[r²SCAN] Au3FeTi4 (space group P4/mmm, no. 123), -0.75% biaxial strain parallel to (110): volume = 15.7 Å^3/atom
[MACE-MPA-0+D3(BJ) (machine-learned potential)] AgS2TaO7 (space group Cmcm): volume = 14.4 Å^3/atom
[HSE06] Cr7Ge (space group Pm-3), -1% biaxial strain in the (111) plane: volume = 11.3 Å^3/atom
[HSE06] Al4In2As5Sb (space group P3m1, no. 156): volume = 25.7 Å^3/atom
[r²SCAN] Ga2Al3P5 (space group Cm), +1.5% uniaxial strain along [100]: volume = 20.6 Å^3/atom
[TM] AlZn3Pt4 (space group I4/mmm, no. 139): volume = 14.0 Å^3/atom
[PET-OMAD-S (machine-learned potential)] alpha-cristobalite GeO2 (space group P41212), -1% uniaxial strain along [100]: volume = 14.7 Å^3/atom [experiment: unstrained GeO2 (P42/mnm): volume = 9.20 Å³/atom (diffraction)]
[Stillinger-Weber (force field)] CdHg2Te3 (space group Cmc21): volume = 33.8 Å^3/atom
[PBEsol] ZnCoMn2 (space group F-43m, no. 216) (remark: not the ground state): volume = 11.9 Å^3/atom
[PBEsol] Cu3Y3CdMg2 (space group Amm2, no. 38): volume = 20.4 Å^3/atom
[PET-OMat-S (machine-learned potential)] Ru3V (space group Pm-3m, no. 221): volume = 13.7 Å^3/atom
[r²SCAN] Co2CrGe (space group P4/mmm, no. 123), +0.8% biaxial strain parallel to (110): volume = 11.6 Å^3/atom